First-principles data

At the DFT-PBE level, zinc-blende Sn₀.₅Ge₀.₅ (remark: without LO-TO splitting) shows a highest optical phonon frequency at Γ of 217 cm-1.

At the PBE+U level, monoclinic FeRb₃As₂O₈ in #12 shows a maximum local spin moment of 4.340 μ_B.

According to DFT (LDA), monoclinic PtVSe₄ in #10 (remark: doubtful: it includes the strain energy of another functional's geometry) has a formation energy from the elements of -0.44 eV per atom.

At the DFT-PBEsol level, Al2AsSb in P3m1 (-3% biaxial strain in the (0001) plane, other dimensions held) shows a lowest optical phonon frequency at Γ (imaginary shown as negative) of 45.57 cm-1.

At the MACE-MPA-0 (machine-learned potential) level, orthorhombic Sn₂TiSiO₈ in #35 shows a K_0 of 200 GPa.

At the GFN1-xTB (tight binding) level, orthorhombic MoTiW₂Se₈ in #25 (under biaxial strain of +2% in the (010) plane, other dimensions fixed) (remark: doubtful: it relaxed to a cell whose proportions differ from the given one's by over 8%) shows an electronic DOS in a window of about ±0.4 eV centered on the Fermi energy of 0.408 states/eV per atom, a strain energy of 7.215 meV atom⁻¹ and a mean in-plane stress (negative in compression) of 2.912 GPa.

According to DFT-HSE06, trigonal GeSi₂ in #164 has a calculated VBM–CBM gap of 1.16 eV.

At the DFT-PBEsol level, tetragonal TeMoO₆ in #99 (keeping the WMoO₆ lattice) shows a ⟨d_NN⟩ of 1.851 angstrom and an average nearest-neighbor distance at the 5-coordinate Te site of 1.910 angstrom.

At the GLLB-SC level, tetragonal NbScO₄ in #115 shows a hole conductivity effective mass (directional harmonic mean) of 1.290 m₀.

At the BLYP+D3 level, α-quartz-type BPO₄ (+1% (0001) biaxial strain) shows a calculated smallest valence-to-conduction band gap at the same k-point of 7.447 eV.

According to DFT-PBEsol, tetragonal TiAl₂SrO₆ in #123 has a calculated smallest valence-to-conduction band gap at the same k-point of 0.897 eV.

At the DFT-PBEsol level, hexagonal Ba₃S₂Se in #187 shows a lowest optical phonon frequency at Γ (imaginary shown as negative) of 53.16 cm-1, an average high-frequency dielectric constant of 5.208, a directionally averaged long-wavelength refractive index of 2.282 and a birefringence Δn (n_e − n_o) of 0.071.

According to PBE+D3(BJ), cubic MgTe in #225 (under uniaxial strain of +2% in the [111] direction, other dimensions fixed) has a calculated VBM–CBM gap of 0.37 eV. Experimentally, unstrained MgTe (phase not stated) has a band gap of 3.49 eV.

At the PET-OMat-S (machine-learned potential) level, cubic Ag₂Ru in #225 shows a lowest optical phonon frequency at Γ (imaginary shown as negative) of 122.9 cm-1.

At the PBE+D3(BJ) level, GaAs (under uniaxial strain of +1.6% in the [110] direction) shows a volume per atom of 23.4 Å³/atom. In the lab, unstrained GaAs (F-43m) shows a volume of 22.59 Å³/atom (diffraction).

According to DFT-PBE, IrNi3Si4 in Pm (+1% biaxial strain in the (100) plane) (remark: doubtful) has a strain energy of 1.600 meV atom⁻¹.

At the DFT-PBEsol level, D022 Al₃Nb shows a ρ of 4.619 g/cm3, a ⟨d_NN⟩ of 2.702 angstrom, an a-axis lattice constant of 3.821 angstrom, a c lattice constant of 8.564 angstrom and an average nearest-neighbor distance at the 12-coordinate Nb site of 2.813 angstrom. When it is measured, a = 3.844, c = 8.605 Å (D022). When Al3Nb (DO22, I4/mmm) is measured, the density is 4.5 g/cm³ (approximate).

According to PET-OMat-S (machine-learned potential), monoclinic FePdTe₂Se₂ in #10 (remark: doubtful: it relaxed to a cell whose proportions differ from the given one's by over 8%) has a volume per atom of 22.6 Å³/atom.

At the PBE+D3 level, hexagonal Li₃P (+1% (0001) biaxial strain) shows a strain energy of 1.151 meV atom⁻¹ and a mean in-plane stress (negative in compression) of 1.313 GPa.

At the DFT-HSE06 level, orthorhombic ordered MoS₀.₅Se₁.₅ in #31 (-0.8% (001) biaxial strain) shows a calculated smallest valence-to-conduction band gap at the same k-point of 1.703 eV.

At the DFT-PBE level, W2MoO9 in Cmmm (+1.5% uniaxial strain along [001]) shows a d_max from O to its first coordination shell of 1.943 angstrom and a mean transverse strain ε_trans of -0.101 %.

At the Tersoff (force field) level, trigonal SiC₂ in #164 (under biaxial strain of +1% in the (0001) plane, other dimensions fixed) shows a lowest optical phonon frequency at Γ (imaginary shown as negative) of 265.2 cm-1.

According to DFT-HSE06, tetragonal AlPO₄ in #82 has a calculated VBM–CBM gap of 7.56 eV. Experimentally, AlPO4 (phase not stated) has an optical gap of 8.1 eV.

According to DFT-r2SCAN, monoclinic Ti₆ZrN₇ in #12 (under biaxial strain of +1.6% in the (001) plane, other dimensions fixed) has a ⟨d_NN⟩ of 2.126 angstrom, a distance from titanium to the closest atom in its first coordination shell of 2.081 angstrom and a d_max from Ti to its first coordination shell of 2.251 angstrom.